DFT results

crystal & space group & system & method & theoretical energy band gap [eV] & experiment \\
\hline
Sn2GeSiO8 & C2/m & - & B3PW91 & 3.68 & - \\
TiTaMo6 & Amm2 & - & LDA (VWN) & 0.00 & - \\
KLaSe₂ & R-3m, no. 166 & - & DFT-LDA & 2.11 & - \\
HfZrTiMnAl₃ & P3m1, no. 156 & - & PBEsol+DMFT & 0.00 & - \\
ScInS₂ & R3m, no. 160 & - & B3PW91 & 1.04 & - \\
Ga₂AlN₃ & Imm2, no. 44 & +2% biaxial strain in the (001) plane & AM05 & 2.35 & Ga2AlN3 (alloy, P63mc): band gap 4.09 eV (film, photoluminescence peak) \\
In₃Ga₂P₃Sb₂ & R3m, no. 160 & +1% uniaxial strain along [1-100] & DFT-LDA & 0.00 & - \\
BaZnGa & Imm2, no. 44 & on the lattice of SrZnGa & DFT (PBEsol) & 0.00 & - \\
Ti₂NbAl₅ & I4/mmm, no. 139 & - & r2SCAN meta-GGA & 0.00 & - \\
Ga₂AlN₂P & Imm2, no. 44 & - & r2SCAN0 & 1.99 & - \\
BeSnPAs & I2₁2₁2₁, no. 24 & - & HSE06 hybrid DFT & 1.37 & - \\
PdAu₇ & Fm-3m, no. 225 & - & HISS & 0.00 & - \\
Na₃Ag₂AuF₆ & C2/m, no. 12 & +1.6% biaxial strain in the (001) plane & HSE06 hybrid DFT & 3.48 & - \\
zinc-blende CdTe & F-43m & at 4 GPa & r2SCAN meta-GGA & 1.42 & CdTe (F-43m) at ambient pressure: band gap 1.51 eV (single crystal, 300 K, optical absorption) \\
Fe₂Pt & Fd-3m, no. 227 & - & HSE06 hybrid DFT & 0.00 & - \\
Zn3S2Se & P3m1 & - & GW (G0W0@PBE) & 2.70 & - \\